Computed values

At the PW91 level, BaSn2P2 [I4/mmm] shows a V/N of 28.9 Å3/atom.
According to PET-MAD-S 1.6 (machine-learned potential), BaCu2S2 [I4/mmm] (+2% uniaxial strain along [100]) has a V/N of 19.2 Å3/atom. Experimentally, unstrained BaCu2S2 (Pnma) has a volume of 19.51 Å³/atom (diffraction).
According to PET-OMAD-S+D3(BJ) (machine-learned potential), ScSb3Se4Te2 [R3m] has a V/N of 25.6 Å3/atom.
At the GFN1-xTB (tight binding) level, Co3NiSi8 [C2/m] (-1.5% biaxial strain parallel to (100)) shows a V/N of 13.7 Å3/atom.
According to DFT-PBEsol, Si2GeO6 [C222] (at 10 GPa) has a V/N of 13.5 Å3/atom.
According to PET-MAD-S 1.6 (machine-learned potential), LuAgZnP2 [P3m1] has a V/N of 18.6 Å3/atom.
According to PET-OMat-S (machine-learned potential), In2PSb [R-3m] has a V/N of 25.1 Å3/atom.
According to DFT-PBE, SnSiO4 [C2] (-1% biaxial strain parallel to (001)) has a V/N of 18.5 Å3/atom.